Si$_2$N (#136) | PBEsol | average volume per atom 19.6 Å^3/atom
hexagonal close-packed Mg | PBE | average volume per atom 22.9 Å^3/atom [experiment: volume = 23.24 Å³/atom (diffraction)]
RbLaO2 (R-3m) | LDA | average volume per atom 18.7 Å^3/atom [experiment: volume = 19.82 Å³/atom (diffraction)]
Sc-Au compound ScAu$_2$ (#139) | PET-OMAD-S (machine-learned potential) | average volume per atom 17.8 Å^3/atom
SrGaSnH (P3m1), -0.8% biaxial strain in the (0001) plane | MACE-MPA-0 (machine-learned potential) | average volume per atom 21.7 Å^3/atom [experiment: unstrained SrGaSnH (P3m1): volume = 22.59 Å³/atom (diffraction)]
rock-salt PbTe (Fm-3m), at 2 GPa | PET-OMAD-S (machine-learned potential) | average volume per atom 32.1 Å^3/atom [experiment: PbTe (Fm-3m) at ambient pressure: volume = 33.36 Å³/atom (120 K, diffraction)]
lithium silver chloride LiAg$_3$Cl$_4$ (#221) | PBEsol | average volume per atom 19.7 Å^3/atom
rock-salt PbSe (#225), ε$_{biax}$ = -0.8% in the (001) plane | LDA | average volume per atom 26.6 Å^3/atom [experiment: unstrained PbSe (Fm-3m): volume = 28.45 Å³/atom (120 K, diffraction)]
zinc-blende AlAs (F-43m) | rev-vdW-DF2 | average volume per atom 23.3 Å^3/atom [experiment: volume = 22.67 Å³/atom (diffraction)]
calcium nickel silicide CaNi$_2$Si$_2$ (#139) | AM05 | average volume per atom 14.9 Å^3/atom
rhombohedral Al$_4$C$_3$ (#166), +1.6% [0001] uniaxial strain | PBEsol | average volume per atom 11.6 Å^3/atom [experiment: unstrained Al4C3 (R-3m): volume = 11.42 Å³/atom (diffraction)]
ordered Sr$_{0.75}$Ca$_{0.25}$O (#221) | TPSS | average volume per atom 16.6 Å^3/atom
AlB2-type ScB2 (P6/mmm) | r²SCAN | average volume per atom 10.1 Å^3/atom [experiment: volume = 10.08 Å³/atom (diffraction)]
Ti-Ag compound Ti$_2$Ag (#139) | LDA | average volume per atom 16.0 Å^3/atom
mercury magnesium sulfide HgMg$_2$S$_3$ (#156) | PET-OMAD-S (machine-learned potential) | average volume per atom 23.4 Å^3/atom
hexagonal close-packed Ti, at a pressure of 3 GPa | MEAM (force field) | average volume per atom 17.2 Å^3/atom [experiment: Ti (P63/mmc) at ambient pressure: volume = 17.64 Å³/atom (diffraction)]